| Crystal | Space group | System | Method | Remark | net magnetization [μ_B/atom] | measured |
|---|---|---|---|---|---|---|
| fct CoPt | - | - | DFT (PBEsol) | - | 1.08 | net moment = 1.2 μB/atom |
| Co2Cu2Al | I4/mmm | - | DFT (PBE) | - | 0.27 | - |
| LaGdO$_3$ | P3m1 | +2% biaxial strain in the (0001) plane | HSE06 hybrid DFT | - | 1.40 | - |
| GdInN$_2$ | R$\bar{3}$m | - | WC | - | 1.75 | - |
| FeNbSe$_4$ | P$\bar{6}$m2 | +1.5% uniaxial strain along [11-20] | DFT-LDA | - | 0.24 | - |
| MnZnTe$_3$O$_8$ | C2 | - | r2SCAN meta-GGA | - | 0.00 | - |
| Ag2VF6 | P-3m1 | - | r2SCAN meta-GGA | - | 0.11 | - |
| Li$_7$Mn$_4$CoO$_{12}$ | C2 | -1% biaxial strain in the (001) plane | PBE0 | not the ground state | 0.58 | - |
| MnTaC$_2$ | Amm2 | - | DFT (PBE) | - | 0.22 | - |
| VNbO$_4$ | Cmmm | +2% biaxial strain in the (100) plane | AM05 | - | 0.33 | - |
| TaMnB$_4$ | R3m | +2% biaxial strain in the (0001) plane | DFT (PBE) | - | 0.25 | - |
| TaWCo$_6$ | P$\bar{6}$m2 | - | DFT (PBE) | doubtful | 0.23 | - |